r2SCAN+D4 run on BiLiO2 (100) (C2/c) finished: surface energy per unit area = 0.22 J m-2
DFT-r2SCAN run on Ni3Sc2TbSb3 (Imm2) (remark: 4f levels left out) finished: calculated E_gap = 0.36 eV
VASP (PBEsol, Makov-Payne) run on F at a three-coordinated site adjacent to Sn in HfO2 (Δμ(O) = −2 eV) finished: thermal trap depth of the first electron = 0.872 eV, relaxation energy E_rel of the first electron = 1.07 eV, optical trap energy of the first electron = 1.94 eV, binding energy E_b = 0.0368 eV
DFT-PBE run on In2Hg7Te10 (001) (P-4m2) finished: surface energy per unit area = 0.01 J m-2
DFT-PBE run on Al4CaCsGe4 (001) (P4/mmm), another cut finished: surface energy per unit area = 0.42 J m-2
r2SCAN+rVV10 run on SnAs2O7 (R-3) finished: total magnetic moment per atom = 0.00 μB per atom
DFT-r2SCAN run on W2CO2 (0001) (P3m1) finished: surface energy per unit area = 0.04 J m-2
RPBE run on SnNiSc (210) (Pnma) finished: adsorption energy of atomic hydrogen at the GGA-RPBE level = -0.82 eV, RPBE E_ad(CH3) = 0.19 eV, ΔE(*H) − ΔE(*CH3) (GGA-RPBE) = -1.02 eV
r2SCAN+D4 run on thenardite-type silver sulfate finished: total magnetic moment per atom = 0.00 μB per atom
DFT-r2SCAN run on TaSr2TlO6 (R3) finished: E_ST (hole) = 0.55 eV, single-particle level of the hole polaron measured from the VBM = 1.66 eV
Quantum ESPRESSO (PBE) run on 20 µm of 4H-BP, doped to 3e15 cm⁻³ (remark: an upper limit) finished: base-10 logarithm of the tunnel current density at breakdown = -20 A/cm²
DFT-r2SCAN run on Cu5Ga (Pmmn) finished: total magnetic moment per atom = 0.00 μB per atom
Our DFT code (r2SCAN, Freysoldt) run on Sn center in Al28Ga19In1N48 finished: energy depth of the (+/−) defect level = -0.0990 eV, correlation energy (U) = 0.285 eV, E_opt = 1.12 eV
DFT-PBE run on Cr3B4 (Immm) finished: cell volume per atom = 8.0 A^3/atom [experimental value: volume 8.20 Å³/atom (diffraction)]
r2SCAN+D3 run on LaRb2BrF4 (P4/mmm) finished: crystallographic density D_x = 4.44 g/cm³, energy relative to competing phases = 8 meV per atom
DFT-PBE run on AgSrGe (10-12) (P63/mmc) finished: WF = 3.67 eV